Calculated properties

hexagonal BaOSZn [P6<sub>3</sub>mc, no. 186]
functional: r²SCAN
cell volume per atom: 21.5 Å3/atom
expt.: BaOSZn (Cmcm): volume 19.47 Å³/atom (240 K, diffraction)

tetragonal LiScSe<sub>4</sub>Zn<sub>2</sub> [I-42m, no. 121], under 0.5 GPa pressure
functional: PET-OMat-S (machine-learned potential)
cell volume per atom: 24.8 Å3/atom

trigonal Se<sub>6</sub>Ti<sub>2</sub>Zr [P-3m1, no. 164], -2.4% axial strain in the [1-100] direction
functional: rVV10
cell volume per atom: 23.3 Å3/atom

orthorhombic Co<sub>2</sub>MoNb<sub>2</sub>Ta [Cmmm, no. 65]
functional: LDA
cell volume per atom: 14.2 Å3/atom

orthorhombic CrNb<sub>3</sub>V<sub>2</sub> [Cmmm, no. 65], biaxial ε<sub>∥</sub> = +1.2%, (001) plane
functional: PBEsol
cell volume per atom: 15.1 Å3/atom

rhombohedral AlAsBSb [R3m, no. 160]
functional: r²SCAN
cell volume per atom: 21.3 Å3/atom

trigonal O<sub>9</sub>Sc<sub>5</sub>Y [P31m, no. 157]
functional: r2SCAN+D3(BJ)
cell volume per atom: 11.3 Å3/atom

trigonal AlGaNP [P3m1, no. 156]
functional: LDA
cell volume per atom: 14.8 Å3/atom

rhombohedral graphite (C) [R-3m]
functional: GFN1-xTB (tight binding)
cell volume per atom: 8.5 Å3/atom
expt.: volume 8.74 Å³/atom (diffraction)

orthorhombic Al<sub>2</sub>PSb [Pmc2<sub>1</sub>, no. 26], biaxial ε<sub>∥</sub> = +1%, (001) plane
functional: PET-OMat-S+D3(BJ) (machine-learned potential)
cell volume per atom: 24.6 Å3/atom

rhombohedral Cd<sub>2</sub>Pb<sub>2</sub>S<sub>3</sub>Se [R-3m, no. 166]
functional: LDA
cell volume per atom: 22.5 Å3/atom

cubic Cl<sub>6</sub>PtTl<sub>2</sub> [Fm-3m, no. 225]
functional: r²SCAN
cell volume per atom: 26.5 Å3/atom
expt.: volume 25.79 Å³/atom (diffraction)

monoclinic KLaO<sub>6</sub>Ti<sub>2</sub> [C2/m, no. 12], +1% axial strain in the [010] direction
functional: r²SCAN
cell volume per atom: 17.0 Å3/atom

cubic AuNiTe [F-43m, no. 216]
functional: WC
cell volume per atom: 18.7 Å3/atom

rhombohedral Al<sub>4</sub>As<sub>3</sub>BSb<sub>2</sub> [R3m, no. 160]
functional: PBEsol
cell volume per atom: 23.5 Å3/atom

BiSeCl [P3m1]
functional: rVV10
cell volume per atom: 30.2 Å3/atom